## CrRu$_2$Si (space group Fm-3m), (110) facet, 8.3 Å film
PBE results
remark: not the ground state
work function: 4.65 eV

## vanadium disulfide (space group P-3m1), isolated sheet, 1 layer
PBE results
work function: 5.46 eV

## VMoN$_2$ (space group P-6m2), (11-20) facet, 4.2 Å film
PBEsol results
work function: 4.01 eV

## TiPdGe (space group P-62m), (10-10) surface, 15.4 Å film
PBE results
work function: 4.41 eV

## titanium monosilicide (space group Cmmm), (010) facet, 16.8 Å film
PBE results
work function: 3.57 eV

## ordered NbAs$_{1.5}$P$_{0.5}$, thin film exposing the (010) face, about 8 Å thick (on the ordered crystal's own axes), with Bi for the outermost As
PBEsol results
work function: 4.24 eV

## Pt2Si3 (space group P63/mmc), (0001) surface, 6.0 Å film
PBEsol results
work function: 4.22 eV

## trigonal tellurium (space group P3$_1$21), (0001) facet, 10.0 Å film
PBE results
work function: 4.50 eV
measured: Te (P3121): work function = 4.8 eV (approximate value)

## MnP-type IrSi (space group Pnma), (001) surface, 6.3 Å film
revPBE results
work function: 4.72 eV
measured: IrSi (Pnma): work function = 5.08 eV (photoemission in UHV)

## AuBiAsBr (space group R3m), sheet, 2 layers
PBE+D3(BJ) results
remark: doubtful
work function: 5.43 eV

## ZrTi4N5 (space group I4/mmm), (110) surface, 6.4 Å film
LDA results
work function: 3.02 eV

## ordered W$_{0.25}$Mo$_{0.75}$ (space group P4/mmm), (110) facet, 9.0 Å film
revPBE results
work function: 4.50 eV

## HfTe2 (space group P-3m1), sheet, 1 layer
LDA results
work function: 4.97 eV

## ordered PtIn$_{1.5}$Al$_{0.5}$ (space group Cmmm), (010) facet, 18.8 Å film
PBEsol results
work function: 4.55 eV

## AuGaAl, thin film exposing the (110) face, about 11 Å thick, with In for the outermost Al
r²SCAN+rVV10 results
work function: 4.42 eV

## Al$_2$CS (space group R3m), (11-20) facet, 8.5 Å film
r2SCAN results
work function: 4.03 eV

## CoCuTe4 (space group P21/c), (001) surface, 12.7 Å film
vdW-DF results
work function: 4.65 eV

## PdNiSi$_2$ (space group P2$_1$/m), (010) facet, 3.4 Å film
PBE results
work function: 4.53 eV

## ordered GaP$_{0.5}$As$_{0.5}$ (space group C2/m), (110) facet, 7.6 Å film
PBEsol+D3+SOC results
remark: doubtful
work function: 5.13 eV

## NaTh3 (space group Pm-3m), (111) surface, 8.6 Å film
PBEsol results
work function: 3.57 eV

## Ti$_2$CN (space group R-3m), (11-20) facet, 7.5 Å film
r²SCAN+D3(BJ)-ATM results
work function: 3.57 eV

## Zr$_2$Sn$_2$S$_4$TeSe$_3$, isolated sheet
WC results
remark: doubtful
work function: 5.76 eV

## ordered SiAs$_{0.5}$P$_{0.5}$, Ge replacing As (site 2 of 3) in a sheet, 16.7% Ge
SCAN results
work function: 5.84 eV

## ruthenium, (11-20) facet, 4.1 Å film
PBE results
work function: 4.44 eV
measured: Ru (P63/mmc): work function = 4.52 eV (mean of literature values, surface cleanliness less certain)

## half-Heusler ZrPdSn, (110) facet, 8.9 Å film
PBEsol results
work function: 4.00 eV

## NbSSe, sheet
r2SCAN results
remark: doubtful
work function: 6.01 eV

## Fe$_2$PtPd (space group Pmmm), (110) facet, 8.7 Å film
PBEsol results
work function: 5.03 eV

## ordered NiSi$_{0.5}$Ge$_{0.5}$ (space group Pmc2$_1$), (010) facet, 5.6 Å film
PBEsol results
work function: 4.49 eV

## Li3InGa (space group R3m), (11-20) surface, 9.2 Å film
PBEsol results
work function: 3.85 eV

## TiAu$_2$ (space group I4/mmm), (001) facet, 16.9 Å film
AM05 results
work function: 4.97 eV

## TaMo (space group Cmmm), (100) facet, 9.6 Å film
PBEsol results
work function: 3.98 eV

## HfSTe (space group P3m1), isolated sheet, 1 layer
PBE+D3(BJ) results
remark: doubtful
work function: 4.73 eV